Computed values

Mn4GaAlC2 (P-6m2) was studied in optB88-vdW, where its density of states within about 0.2 eV of the Fermi level equals 0.634 states/eV per atom, its spin polarisation near the Fermi level equals -22.02 % and its largest spin moment on one atom equals 1.687 μB.

Within WC, ordered Ta$_{0.5}$Nb$_{0.5}$MoP$_2$ (Pmm2) is found to have a density of states within about 0.2 eV of the Fermi level of 0.374 states/eV per atom.

hafnium(III) nitride (F-43m) was studied in r²SCAN+rVV10, where its density of states within about 0.2 eV of the Fermi level equals 0.292 states/eV per atom and its mean Fermi velocity equals 7.963 10⁵ m/s.

Within AM05, AgAl (R-3m) (+2.4% uniaxial strain along [0001]) is found to have a density of states within about 0.2 eV of the Fermi level of 0.317 states/eV per atom, a mean Fermi velocity of 9.735 10⁵ m/s, an energy relative to the unstrained cell of 4.965 meV/atom and a uniaxial stress, positive in tension of 3.909 GPa.

Within PBE, AgCuAl (P3m1) (+6.75% shear strain between [1-100] and [11-20]) (remark: doubtful: the k-mesh, or the interpolation on it, may be too coarse) is found to have a density of states within about 0.2 eV of the Fermi level of 0.290 states/eV per atom.

GePb3C3Sn (Pm) (+2% biaxial strain in the (100) plane, other dimensions held) was studied in RPBE, where its density of states within about 0.2 eV of the Fermi level equals 0.183 states/eV per atom.

ZrNbAg$_2$ (Amm2) was studied in PBE, where its density of states within about 0.2 eV of the Fermi level equals 0.998 states/eV per atom and its mean Fermi velocity equals 2.975 10⁵ m/s.

Within LDA, In4ISe2S (Cm) is found to have a density of states within about 0.2 eV of the Fermi level of 0.448 states/eV per atom.

Within r2SCAN, MnS2 (Pnnm) (-1.5% uniaxial strain along [100]) is found to have a density of states within about 0.2 eV of the Fermi level of 0.208 states/eV per atom and a largest spin moment on one atom of 1.434 μB. In experiments on unstrained MnS2 (Pa-3), the ordered moment is 5 μB (for Mn, 4.2 K).

Nb$_2$TaCN$_2$ (P3m1) was studied in RPBE, where its density of states within about 0.2 eV of the Fermi level equals 0.398 states/eV per atom.

Within PBEsol, TaMnPb$_2$Si$_2$ (C2/m) is found to have a density of states within about 0.2 eV of the Fermi level of 0.590 states/eV per atom, a spin polarisation near the Fermi level of -28.60 % and a largest spin moment on one atom of 3.575 μB.

Ca$_2$TaSnO$_6$ (P4/mmm) (at 5 GPa) was studied in PBE, where its density of states within about 0.2 eV of the Fermi level equals 0.393 states/eV per atom.

Hg2TeS (R-3m) was studied in LDA, where its density of states within about 0.2 eV of the Fermi level equals 0.545 states/eV per atom and its mean Fermi velocity equals 5.840 10⁵ m/s.

Pb$_3$GeSn$_2$ (Imm2) was studied in PBEsol, where its density of states within about 0.2 eV of the Fermi level equals 0.227 states/eV per atom.

Within r2SCAN, Cs2AuPI6 (P4/mmm) (remark: doubtful: the k-mesh, or the interpolation on it, may be too coarse) is found to have a density of states within about 0.2 eV of the Fermi level of 0.147 states/eV per atom.

D03 Fe3Ga (Fm-3m) was studied in PBEsol, where its density of states within about 0.2 eV of the Fermi level equals 0.936 states/eV per atom, its mean Fermi velocity equals 2.530 10⁵ m/s, its spin polarisation near the Fermi level equals -43.46 % and its largest spin moment on one atom equals 2.434 μB. Measurements on Fe3Ga (Fm-3m) find an ordered moment of 2.5 μB (for Fe).

Within optB86b-vdW, tantalum(IV) carbide (P6$_3$/mmc) is found to have a density of states within about 0.2 eV of the Fermi level of 0.421 states/eV per atom.

ordered W$_{0.5}$Mo$_{0.5}$Si$_2$ (C2/m) was studied in LDA, where its density of states within about 0.2 eV of the Fermi level equals 0.092 states/eV per atom.

Within PBEsol, NiAs-type molybdenum mononitride (P6$_3$/mmc) is found to have a density of states within about 0.2 eV of the Fermi level of 0.454 states/eV per atom and a mean Fermi velocity of 7.103 10⁵ m/s.

Ti$_2$ZrMoC$_4$ (C2/m) (-1.5% biaxial strain in the (001) plane) was studied in rSCAN, where its density of states within about 0.2 eV of the Fermi level equals 0.326 states/eV per atom.

Within PBEsol, ordered Ta$_{0.5}$Nb$_{0.5}$Co$_3$ (P-6m2) (+1.2% uniaxial strain along [1-100]) is found to have a density of states within about 0.2 eV of the Fermi level of 0.960 states/eV per atom, an energy relative to the unstrained cell of 1.738 meV/atom and a uniaxial stress, positive in tension of 4.064 GPa.

ordered Sn$_{0.5}$Ge$_{0.5}$ (P2/c) was studied in PBE, where its density of states within about 0.2 eV of the Fermi level equals 0.453 states/eV per atom and its mean Fermi velocity equals 10.47 10⁵ m/s.

Pd3Ni3GeSi2 (P-6) (+0.5% biaxial strain in the (0001) plane) was studied in PBE+rVV10L, where its density of states within about 0.2 eV of the Fermi level equals 0.268 states/eV per atom.

Within WC, B2 IrAl (remark: doubtful) is found to have a density of states within about 0.2 eV of the Fermi level of 0.238 states/eV per atom.